Q: What does LDA give for a film, in (100) orientation, of MnAl (film thickness ~8 Å, plane indexed on the ordered lattice, Sn replacing the outermost Al atoms)?
A: The net magnetic moment μ is 1.13 μB/atom.

Task: estimate the GGA-PBEsol result for neutral v_S in PdGeS (Pca21, No. 29) (24 atoms per supercell, pure elements as reference).
Answer: formation energy 2.40 eV

Q: What does GGA-PBEsol give for a (110) film of Ta4Nb4Mo (about 14 Å thick (on the ordered crystal's own axes), with Ti for the outermost Nb)?
A: The net magnetic moment μ is 0.26 μB/atom.

Task: estimate the r²SCAN result for the (010) surface of YScTe3 (P21/m, No. 11) (film thickness 4.2 Å).
Answer: calculated VBM–CBM gap 1.51 eV

Task: estimate the HSE06 result for Sc_Ta (site 3 of 3) in Ta5W3 (P4/mmm, No. 123) (1 out of 20).
Answer: substitutional energy 1.48 eV

Q: What does GGA-PBEsol give for the (110) surface of NpTe (Fm-3m) (10.8 Å film)?
A: The specific surface energy is 1.04 J/m2.

Q: What does GGA-PBEsol give for the (101) surface of Co4NiAl5 (P4/mmm, No. 123) (film thickness 11.0 Å)?
A: The electronic density of states near the Fermi level (within about 0.2 eV) is 0.646 states/eV per atom, the spin polarisation near the Fermi level is -2.76 % and the maximum local spin moment is 1.319 μB.

Q: What does mBEEF give for a neutral B interstitial in Mg2Cu3Ge (R-3m) (24-atom cell)?
A: The electronic density of states near the Fermi level (within about 0.4 eV) is 0.237 states/eV per atom.

Task: estimate the r2SCAN+D3(BJ) result for neutral v_Se (site 6 of 9) in ordered PtSe1.8Te0.2 (P3m1, No. 156) (60 atoms/cell).
Answer: electronic density of states near the Fermi level (within about 0.4 eV) 0.240 states/eV per atom

Task: estimate the r²SCAN result for Ba2Ni3PdP8 (P-4m2, No. 115).
Answer: volume per atom 18.1 Å³ per atom

Q: What does AM05 give for the (101) surface of Fe3Co4 (I4/mmm, No. 139) (film thickness 8.3 Å)?
A: The net magnetic moment μ is 2.19 μB/atom.

Task: estimate the r²SCAN result for ZnMoF6 (R-3, No. 148).
Answer: volume per atom 13.1 Å³ per atom

Task: estimate the PET-OMat-S (machine-learned potential) result for Fe_In (6-fold site) in Pt2In3 (P-3m1, No. 164) (1 out of 18).
Answer: substitutional energy 0.94 eV

Q: What does BEEF-vdW give for the (110) surface of AuSb (Fm-3m) (6.0 Å film) (remark: doubtful)?
A: The workfunction is 4.71 eV.

Q: What does HSE06 give for Se substituting for O (site 3 of 3) in Ta2O5 (Cmmm) (1 in 30)?
A: The calculated largest energy gap near the Fermi level is 2.484 eV and the calculated electronic gap between occupied and empty levels is 2.484 eV.
As measured, undoped Ta2O5 (Amm2) has a band gap of 4.0 eV (powder, diffuse reflectance).

Task: estimate the HSE06 result for Ga_Sn in YRh2Sn (I4/mmm, No. 139) (1 out of 8).
Answer: electronic density of states near the Fermi level (within about 0.4 eV) 0.256 states/eV per atom